Simulation summary

With DFT (PBE), we obtain for Cd3S2Se (space group C2/m) (biaxial ε_∥ = -3.6%, (001) plane) a calculated band gap of 0.00 eV.
Calculations on AuNiO2 (space group P-4m2) (+1.2% uniaxial strain along [110]) with PET-OMat-S (machine-learned potential) yield an energy relative to the unstrained cell of 0.113 meV/atom and a uniaxial stress, positive in tension of 0.206 GPa.
Calculations on M'-type yttrium tantalate (biaxial ε_∥ = +3%, (100) plane) with MACE-MPA-0 (machine-learned potential) yield an energy relative to the unstrained cell of 13.77 meV/atom and a mean in-plane stress, positive in tension of 5.029 GPa.
With vdW-DF2, we obtain for As2I2F11 (space group C2) a density of states within about 0.4 eV of the Fermi level of 0.240 states/eV per atom.
Calculations on an atomically thin sheet of MoReS4 (biaxial in-plane strain ε = +1%) with optB88-vdW yield a density of states within about 0.2 eV of the Fermi level of 0.600 states/eV per atom, an energy relative to the unstrained cell of 1.845 meV/atom and a mean in-plane stress, positive in tension of 0.843 N/m.
With hybrid DFT (HSE06), we obtain for an atomically thin sheet of GeBiInTe4 (uniaxial strain of -1.2% parallel to the shortest primitive vector) (remark: doubtful: the cells may differ in a second way, such as a distortion that only some of them made, so their differences needn't come from the stated change) an electron affinity of 5.06 eV.
Calculations on YLaSi2O7 (space group C2) with SevenNet-0 (machine-learned potential) yield an energy of formation of -3.25 eV per atom.
With DFT (PBEsol), we obtain for a sheet of WMoSe4 (+1% biaxial strain in its plane) a calculated band gap of 1.49 eV.
With DFT (PBEsol), we obtain for CdNiO2 (space group P3m1) (using the CdZnO2 cell parameters) a net moment of 0.50 μB per atom.
Calculations on LuIn2GaO6 (space group P-6m2) (using the ScIn2GaO6 cell parameters) with DFT (PBE) yield an elastic constant C33 of 270.1 GPa, an elastic constant C44 of 60.83 GPa, a Poisson's ratio (Hill average) of 0.362, a longitudinal speed of sound in a polycrystal of 5.910 km/s, a transverse speed of sound in a polycrystal of 2.750 km/s and an elastic Debye temperature of 396.4 K.
Calculations on Hf3W3Ga2 (space group R32) (biaxial ε_∥ = +1%, (0001) plane) with PET-OMat-S (machine-learned potential) yield a volume of 17.8 Å³ per atom.
Calculations on Co7Ni (space group Pmm2) (biaxial ε_∥ = +1.5%, (001) plane) with MEAM (force field) yield a volume of 11.2 Å³ per atom.
Calculations on NbNiSi2 (space group I-4m2) (using the NbNiAl2 cell parameters) with DFT (PBEsol) yield a density of states within about 0.2 eV of the Fermi level of 0.579 states/eV per atom, a mean Fermi velocity of 3.447 10⁵ m/s and a largest spin moment on one atom of 0.000 μB.
With MACE-MPA-0 (machine-learned potential), we obtain for Fe (iron) (space group Fm-3m) a shear modulus (Hill average) of 75.61 GPa, a Young's modulus (Hill average) of 162.4 GPa, an elastic constant C11 of 113.9 GPa, an elastic constant C12 of 38.35 GPa, an elastic constant C44 of 120.0 GPa and a Poisson's ratio (Hill average) of 0.074. Experimentally, Fe (Im-3m) has a shear modulus of 81.4 GPa (polycrystal, 293 K, soft) and a Young's modulus of 212 GPa (polycrystal, 293 K, flexural resonance). Experimentally, Fe (bcc, Im-3m) has a Poisson's ratio of 0.3.
With PET-OMat-S (machine-learned potential), we obtain for RuIr2TaO8 (space group Cmm2) a volume of 11.2 Å³ per atom.
Calculations on Rb2Zn3GeAs4 (space group C222) (biaxial ε_∥ = +1%, (001) plane) with MS2 (remark: doubtful) yield a density of states within about 0.2 eV of the Fermi level of 0.096 states/eV per atom.
With PET-MAD-S 1.6 (machine-learned potential), we obtain for K2LiVS4 (space group Fddd) (biaxial ε_∥ = +2%, (001) plane) a volume of 26.4 Å³ per atom.
Calculations on AlBP2 (space group Cmm2) with vdW-DF yield a volume of 22.6 Å³ per atom.
With DFT (PBE), we obtain for TiWAl2 (space group P3m1) a density of states within about 0.4 eV of the Fermi level of 0.858 states/eV per atom.
Calculations on VTaO4 (space group Cmc2_1) with DFT (r2SCAN) (remark: not the ground state; doubtful: it includes the strain energy of another functional's geometry) yield an energy of formation of -2.75 eV per atom.
Calculations on ordered Sn0.5Si0.5O2 (space group C2/m) (biaxial ε_∥ = +2%, (100) plane) with MACE-MPA-0 (machine-learned potential) yield an energy relative to the unstrained cell of 2.880 meV/atom and a mean in-plane stress, positive in tension of 1.099 GPa.
Calculations on fluorite titanium dioxide (space group Fm-3m) with DFT (PBEsol) yield a calculated band gap of 1.07 eV. In experiments on TiO2 (TiO2(B)), the band gap is 3.0 eV (n-type).
With optB88-vdW, we obtain for SrPd2Ge2 (space group I4/mmm) a volume of 20.6 Å³ per atom.
With DFT (r2SCAN), we obtain for B2 AuZn a density of states within about 0.2 eV of the Fermi level of 0.224 states/eV per atom and a mean Fermi velocity of 15.51 10⁵ m/s.
With PET-OMAD-S (machine-learned potential), we obtain for HfPt3Si4 (space group Pm) a lowest optical phonon at the zone centre (negative if imaginary) of 52.86 cm⁻¹.
With SCAN, we obtain for ordered W0.75Mo0.25 (space group C2/m) (Immm ordering) a density of states within about 0.4 eV of the Fermi level of 0.473 states/eV per atom.
With DFT (PBEsol), we obtain for MnCo2Ge (space group Fm-3m) a density of 9.024 g/cm³, a mean distance to the nearest neighbour of 2.448 Å, a lattice constant a of 5.653 Å and a mean distance from the Mn site to its 8 nearest neighbours of 2.448 Å. In the lab, it shows a = 5.749 Å (Heusler).
With MACE-MPA-0 (machine-learned potential), we obtain for GdGa2AlO6 (space group Cm) a volume of 12.3 Å³ per atom.
Calculations on AlVO2Se2 (space group P-6m2) with PBE+D3(BJ) yield a net moment of 0.07 μB per atom.
With PBE+U, we obtain for 2H-copper gallium oxide (remark: doubtful: it includes the strain energy of another functional's geometry) an energy relative to the Cmmm (form 1) structure of -215.3 meV/atom.
With DFT (LDA), we obtain for ScPbPBr2 (space group P-6m2) (under 1.5 GPa pressure) (remark: without LO-TO splitting) a top optical phonon of 426 cm⁻¹.
Calculations on ordered Hf0.5Ti0.5O2 (space group P-42_1m) with DFT (PBE) (remark: without LO-TO splitting) yield a top optical phonon of 777 cm⁻¹.